Computed values

Compound; Symmetry; Case; Method; Remark; Result; observed
monoclinic Si11Sn; Cm, No. 8; -; MACE-MPA-0 (machine-learned potential); -; E_form 0.0 eV per atom; -
monoclinic ordered In0.5Al1.5O3; Cm, No. 8; under biaxial strain of +1.6% in the (001) plane; PBEsol; -; average volume per atom 10 Å³/atom; -
MoSTe; P3m1; +1% biaxial strain in the (0001) plane; PBE+D3(BJ); -; "N(E) within ~0.4 eV of EF 0.110 states/eV per atom; energy relative to the unstrained structure 2.403 meV atom⁻¹; avg. in-plane stress (+ = tension) 2.030 GPa"; -
trigonal ordered Cd0.5Zn0.5S; P3m1, No. 156; -; PBE; -; "lattice constant a 4.008 angstrom; unit-cell edge length c 13.26 angstrom; mass density 4.356 g/cm³; ⟨dNN⟩ 2.426 angstrom; shortest bond length from S to its first coordination sphere 2.351 angstrom; maximum first-shell S–neighbour separation r_max 2.557 angstrom"; -
hexagonal AlInO3; P6_3/mmc, No. 194; under biaxial strain of +2% in the (10-10) plane; PET-OMAD-S (machine-learned potential); -; "energy relative to the unstrained structure 7.941 meV atom⁻¹; avg. in-plane stress (+ = tension) 5.680 GPa"; -
WMoS4; R3m; +2.4% biaxial strain in the (0001) plane; LDA; -; computed band gap 0.4 eV; Mo0.5W0.5S2 (R3m): band gap = 2.2 eV (nanostructure, 1 layer, 295 K, scanning tunnelling spectroscopy)
tetragonal CdCu3Mg2Sb4; P-42m, No. 111; 4 GPa; PBEsol; -; volume change -5.848 %; -
monoclinic MoNbO8V; Cm, No. 8; -1% axial strain in the [001] direction; r²SCAN; -; "hole effective mass (harmonic mean over directions) 2.074 m0; energy relative to the unstrained structure 0.612 meV atom⁻¹; stress along the uniaxial loading direction (positive for tension) -1.179 GPa"; -
rhombohedral CCaN2; R-3m, No. 166; +1.2% axial strain in the [11-20] direction; SCAN; -; "hole effective mass (harmonic mean over directions) 0.864 m0; energy relative to the unstrained structure 0.463 meV atom⁻¹; stress along the uniaxial loading direction (positive for tension) 0.960 GPa"; -
rhombohedral CoMo2NiSi2; R-3m, No. 166; under biaxial strain of +2% in the (0001) plane; r²SCAN; -; computed band gap 0.0 eV; -
hexagonal C2SiTi; P6_3mc, No. 186; 8 GPa; PBE; -; volume change -4.116 %; -
monoclinic HfO8TiZr2; Pm, No. 6; under biaxial strain of -1% in the (010) plane; PBE; -; "lattice constant a 5.353 angstrom; b lattice parameter 3.480 angstrom; unit-cell edge length c 7.555 angstrom; mass density 6.533 g/cm³; ⟨dNN⟩ 2.027 angstrom; shortest bond length from Zr to its first coordination sphere 2.064 angstrom"; -
trigonal ordered CdS0.5Te0.5; P3m1, No. 156; under biaxial strain of +1% in the (0001) plane; r²SCAN; -; "energy relative to the unstrained structure 1.483 meV atom⁻¹; avg. in-plane stress (+ = tension) 0.777 GPa"; -
orthorhombic Co3Fe; Cmmm, No. 65; +2.25% axial strain in the [001] direction; BLYP; -; magnetization M 1.9 Bohr magnetons per atom; -
tetragonal Ba2NbO6Ti; P4/mmm, No. 123; 10 GPa; PBEsol; -; computed band gap 0.0 eV; -
moissanite-6H (CSi); -; -; LDA; -; computed lowest direct band-gap energy E_dir 3.075 eV; CSi (3C, F-43m): smallest direct gap = 5.8 eV (X5v-X1c critical point transition, assigned with band calculation, reflectivity)
rhombohedral Cr2Te3; R-3, No. 148; -; r²SCAN; doubtful; "N(E) within ~0.2 eV of EF 0.193 states/eV per atom; spin polarisation near the Fermi level 57.02 %"; -
hexagonal Ag3Co; P-6m2, No. 187; -; PBE; -; "lattice constant a 2.825 angstrom; unit-cell edge length c 9.387 angstrom; mass density 9.792 g/cm³; ⟨dNN⟩ 2.766 angstrom; shortest bond length from Ag to its first coordination sphere 2.747 angstrom; maximum first-shell Ag–neighbour separation r_max 2.971 angstrom"; -
hexagonal B2Ta; P6/mmm, No. 191; keeping the VB2 lattice; PBE; -; "N(E) within ~0.2 eV of EF 0.236 states/eV per atom; mean Fermi velocity ⟨vF⟩ 11.07 10⁵ m/s; direction-averaged Drude plasma frequency 9.999 eV; in-plane Drude plasma frequency 9.656 eV; Drude plasma energy ħω_p along the c axis 10.65 eV; ρ0λ averaged over transport directions 5.770 10⁻¹⁶ Ω m²"; -
SnPbZr2O6; Pmm2; -; r²SCAN; -; average electron effective mass 0.36 m0; -
Ta2O5; Cmmm; -; PET-OMAD-S (machine-learned potential); -; lowest optical-branch frequency at the BZ center (negative for an imaginary mode) 19.35 cm-1; -
orthorhombic NiPt5Si3; Amm2, No. 38; -; PBE; -; N(E) within ~0.2 eV of EF 0.221 states/eV per atom; -
orthorhombic BaO6SrZr2; Pmm2, No. 25; -; PBE; -; θD from elastic constants 498.7 K; -
rhombohedral CdCoTe2; R3m, No. 160; -; optB88-vdW; not the ground state; average volume per atom 29 Å³/atom; -